Calculated properties

crystal	symmetry	case	theory	remark	result	measured
HfTiPd	P4/nmm	-	LDA	-	density of states within about 0.2 eV of the Fermi energy 0.711 states/eV per atom	-
ordered NiGa0.5Al0.5	Fm-3m	-	r2SCAN	-	C44 120.4 GPa; Hill-averaged Poisson ratio 0.337	-
HgIn2Se2Te2	C2	-	r2SCAN	without LO-TO splitting	highest optical phonon frequency at Γ 199 1/cm	-
Ni2CuAl	P4/mmm	-	r2SCAN	-	lattice parameter a 3.667 Å; c-axis lattice parameter 3.332 Å; mass density 7.704 g/cm³; average nearest-neighbor distance 2.477 Å; smallest separation between any nickel atom and another atom 2.477 Å	-
AlGeSb	P-3m1	-	PBEsol	-	density of states within about 0.2 eV of the Fermi energy 0.078 states/eV per atom; G_Hill 28.36 GPa; E_Hill 72.36 GPa; C11 92.33 GPa; C12 32.20 GPa; C13 32.29 GPa	-
TiSnPtSe6	P312	at 3 GPa	rVV10	without LO-TO splitting	highest optical phonon frequency at Γ 222 1/cm	-
TiRhBi	F-43m	-	PBEsol	-	calculated energy band gap 0.7 eV	-
ScSe (scandium monoselenide)	P-6m2	-	r2SCAN	-	density of states within about 0.2 eV of the Fermi energy 1.379 states/eV per atom; ⟨vF⟩ 2.293 10⁵ m/s; isotropically averaged Drude plasma energy 3.687 eV; ωp (basal plane) 3.828 eV; c-axis Drude plasma frequency 3.389 eV; ⟨ρλ⟩ (orientational average) 10.58 10⁻¹⁶ Ω m²	-
Ga2Al3O8	C2/m	-	HSE06	-	density of states within about 0.4 eV of the Fermi energy 0.285 states/eV per atom; G_Hill 85.23 GPa; E_Hill 222.8 GPa; Hill-averaged Poisson ratio 0.307; longitudinal sound velocity vl (polycrystalline) 8.172 km s⁻¹; S-wave velocity of the polycrystalline material 4.314 km s⁻¹	-
FeC2N2S2	C2/m	[100] axis strained uniaxially by -0.75%	r²SCAN+rVV10	not the ground state	max. atomic spin moment ms 3.388 μ_B; elastic strain energy 0.373 meV atom⁻¹; axial stress under uniaxial loading (tensile positive) -0.936 GPa	unstrained FeC2N2S2 (C2/m): ordered moment 4.95 μB (for Fe, 10 K, neutron powder diffraction)
ScNbCr4	F-43m	-	MACE-MPA-0 (machine-learned potential)	-	lowest q = 0 optical phonon frequency ν_opt (minus sign if imaginary) 141.3 1/cm	-
Li3AgGe2O6	P21	-	PBEsol	-	G_Hill 25.64 GPa; E_Hill 68.78 GPa; max. Γ phonon freq. (computed cell) 794.0 1/cm; Hill-averaged Poisson ratio 0.342; longitudinal sound velocity vl (polycrystalline) 4.976 km s⁻¹; S-wave velocity of the polycrystalline material 2.442 km s⁻¹	-
Be3CdS2Se2	R3m	-	r2SCAN	-	formation energy -0.9 eV/atom	-
ordered SnSSe0.5Te0.5	P3m1	[1-100] axis strained uniaxially by +1%	r²SCAN+D3(BJ)	-	lattice parameter a 3.828 Å; c-axis lattice parameter 12.39 Å; mass density 5.403 g/cm³; average nearest-neighbor distance 2.675 Å; distance from tin to the closest atom in its first coordination shell 2.611 Å; longest Sn bond length in the first coordination shell 2.894 Å	-
Y2GaP	C2/m	-	r2SCAN	-	cell volume per atom 24 A^3/atom	-
TiNbWAl	P4mm	under an applied pressure of 5 GPa	r2SCAN	-	density of states within about 0.2 eV of the Fermi energy 0.520 states/eV per atom; ⟨vF⟩ 2.855 10⁵ m/s	-